First-principles data

Experimentally, unstrained Co0.75Mn0.25 (alloy, Fm-3m) has a saturation moment per atom of 0.5 μB (magnetisation). With GGA-PBEsol, we obtain for hexagonal MnCo3 in No. 194 (biaxially strained by +2% in the (0001) plane, cell otherwise fixed) a magnetization M of 0.6 μ_B/atom. Calculations on tetragonal Rh4CuAl5 in No. 123 (+1.2% equibiaxial strain in (001)) with SOGGA11 yield a volume per atom of 14 Å3/atom. Calculations on PdCoO2 delafossite (+2% uniaxial deformation along [0001], cell otherwise fixed) with r2SCAN+SOC yield an electronic DOS in a window of about ±0.2 eV centered on the Fermi energy of 0.139 states/eV per atom. With r²SCAN, we obtain for rhombohedral TlRbSn2O3 in No. 166 a mh* (harmonic average over directions) of 0.289 m₀ and a median optical excitation energy of 4.326 eV. With r²SCAN, we obtain for Li2Ba2AsBi in P-6m2 (on the lattice of Li2Ba2SbBi) (remark: doubtful) an electron effective mass of 0.19 m₀. With r²SCAN, we obtain for orthorhombic Sn3GeTe4 in No. 47 a volume per atom of 31 Å3/atom. With mBJ, we obtain for Pb4SSe2Te in Cccm (remark: doubtful) an electron effective mass of 0.21 m₀. Calculations on Ba2CaNbS6 in C2/m with LDA yield an electronic DOS in a window of about ±0.2 eV centered on the Fermi energy of 0.786 states/eV per atom. With MS1, we obtain for cubic RuPdSb in No. 216 an electronic DOS in a window of about ±0.2 eV centered on the Fermi energy of 0.487 states/eV per atom and a mean magnitude of the group velocity on the Fermi surface of 6.293 10⁵ m/s. With GGA-PBEsol, we obtain for tetragonal Na2ZnSiS4 in No. 82 (2 GPa) a unit-cell parameter a of 6.327 Å, a c-axis lattice parameter of 8.159 Å, a mass density of 2.721 g/cc, a mean nearest-neighbour (NN) spacing of 2.306 Å and a mean S-site bond distance (CN = 2) of 2.210 Å. With GGA-PBEsol, we obtain for HgInGa4Se8 in P-42m (+1% biaxial strain in the (001) plane, other dimensions held) an electronic DOS in a window of about ±0.4 eV centered on the Fermi energy of 0.279 states/eV per atom. With PBEsol+U, we obtain for trigonal Cs2UI6 in No. 164 a calculated energy band gap of 1.8 eV.